Calculated properties

DFT (PBEsol) run on cubic Mn23C6 (manganese carbide) in Fm-3m (remark: doubtful) finished: density of states N(E) averaged over approximately E_F ± 0.4 eV = 1.107 states/eV per atom, degree of spin polarisation around E_F = 7.10 %, largest atomic spin magnetic moment = 1.833 Bohr magnetons
r2SCAN meta-GGA run on orthorhombic intermetallic Ta2NbIr3Ga3 in Amm2, Amm2 configuration, 67% heteroatomic pairs finished: density = 14.80 g cm⁻³, average nearest-neighbor distance = 2.657 Å, a-axis length = 5.845 Å, unit cell dimension b = 12.84 Å, unit cell dimension c = 7.418 Å
MGGAC run on cubic Xe in Im-3m, under +1.2% shear between [001] and [110] finished: electron effective mass = 0.48 mₑ
DFT (PBEsol) run on tetragonal AgCa2GaTe4 (silver calcium gallium telluride) in I-42m finished: density = 4.422 g cm⁻³, average nearest-neighbor distance = 2.753 Å, a-axis length = 6.511 Å, unit cell dimension c = 13.61 Å, mean bond length between the Ca site and its 4 nearest neighbours = 3.018 Å
MS-B86bl run on HfWTi2Si4 in Pmm2 finished: formation enthalpy = -0.3 eV per atom
LDA+SOC run on cubic Mg6SnSiNF in F-43m, -1.6% axial strain in the [111] direction finished: atomic volume = 16 Å³/atom
DFT (PBEsol) run on stannite Cu2ZnSnSe4, under +4.5% shear between [110] and [001] finished: calculated energy gap = 0.0 eV [measured: unstrained Cu2ZnSnSe4 (I-4): band gap 1.0 eV]
DFT-LDA run on Ni4Ag3 in I4/mmm finished: density of states N(E) averaged over approximately E_F ± 0.2 eV = 1.302 states/eV per atom, degree of spin polarisation around E_F = -69.78 %, largest atomic spin magnetic moment = 0.485 Bohr magnetons
DFT (PBEsol) run on Ga6P4SbAs in C222 finished: hole effective mass m_h* harmonically averaged over directions = 0.157 mₑ, G_H = 46.14 GPa, isotropic Young's modulus in the Voigt–Reuss–Hill (VRH) scheme = 114.9 GPa, Poisson's ratio ν_H in the Hill approximation = 0.245, empirically predicted hardness H_V = 6.966 GPa
GFN1-xTB (tight binding) run on monoclinic ordered Sn0.5Si3.5C in Cm finished: density of states N(E) averaged over approximately E_F ± 0.2 eV = 0.062 states/eV per atom
AM05 run on tetragonal LaPdMnGe2 (lanthanum palladium manganese germanide) in I-4m2, spin-parallel state finished: atomic volume = 19 Å³/atom
r2SCAN meta-GGA run on Co5Ru2 in C2/m (remark: doubtful: it includes the strain energy of another functional's geometry) finished: formation enthalpy = 0.2 eV per atom
DFT (PBEsol) run on TaNbCN in R-3m, +1.2% uniaxial strain along [0001] finished: atomic volume = 11 Å³/atom
RPA@r²SCAN run on NbRu7 in Fm-3m finished: formation enthalpy = 0.0 eV per atom
HSE06 hybrid DFT run on tetragonal Nb2Co2GaAs (niobium cobalt gallium arsenide) in I-42d, in the Nb2Co2GaSb lattice finished: average nearest-neighbor distance = 2.480 Å, mean bond length between the As site and its 4 nearest neighbours = 2.459 Å
HSE03 run on rhombohedral intermetallic ZrTiV3Co in R3m finished: calculated energy gap = 0.0 eV
rVV10 run on hexagonal Fe3PbTe2 (iron lead telluride) in P63/mmc, in the Fe3GeTe2 lattice (remark: doubtful: a control may not isolate what it is meant to, or may not be quite as described) finished: G_H = 20.04 GPa, isotropic Young's modulus in the Voigt–Reuss–Hill (VRH) scheme = 55.32 GPa, elastic modulus C44 = 9.38 GPa
DFT (PBEsol) run on monoclinic Hf6CN5 in C2/m, -0.8% axial strain in the [010] direction finished: a-axis length = 13.93 Å, unit cell dimension b = 3.164 Å, unit cell dimension c = 6.397 Å, density = 13.96 g cm⁻³, average nearest-neighbor distance = 2.236 Å, shortest bond length from Hf to its first coordination sphere = 2.227 Å
r2SCAN meta-GGA run on Mo6MnFeAl4C4 in Cm finished: density of states N(E) averaged over approximately E_F ± 0.4 eV = 0.459 states/eV per atom, degree of spin polarisation around E_F = -16.64 %, largest atomic spin magnetic moment = 2.228 Bohr magnetons
r2SCAN meta-GGA run on orthorhombic intermetallic CuNi2AuIn2 in Cmmm, in the PdNi2AuIn2 lattice finished: reflectance R at λ = 589 nm = 58.63 %, refractive index at a wavelength of 589 nm = 2.343, k at 589 nm = 3.388, refractive index at a wavelength of 193 nm = 1.046, k at 193 nm = 1.794
r2SCAN meta-GGA run on orthorhombic Sr2Cu2O5 (strontium copper oxide) in Pbam finished: a-axis length = 5.478 Å, unit cell dimension b = 10.88 Å, unit cell dimension c = 3.703 Å, density = 5.750 g cm⁻³, average nearest-neighbor distance = 2.022 Å, shortest bond length from Cu to its first coordination sphere = 1.839 Å [measured: a = 5.424, b = 10.837, c = 3.731 Å (powder X-ray diffraction, on the paper's own axes)]
HSE06 hybrid DFT run on monoclinic ordered Zn0.6Cd0.2Hg0.2Se0.2Te0.8 in Pm, +3% axial strain in the [010] direction finished: calculated energy gap = 0.7 eV
DFT (PBEsol) run on tetragonal intermetallic Co2TaAl in P4/mmm, in the Ti2TaAl lattice finished: polycrystalline longitudinal elastic wave velocity v_l = 3.501 km/s, polycrystalline transverse sound velocity = 2.179 km/s, θ_D^el = 281.1 K
HSE06 hybrid DFT run on MgGeP2 in Cm finished: calculated energy gap = 0.0 eV [measured: MgGeP2 (sphalerite, F-43m): band gap 2.0 eV]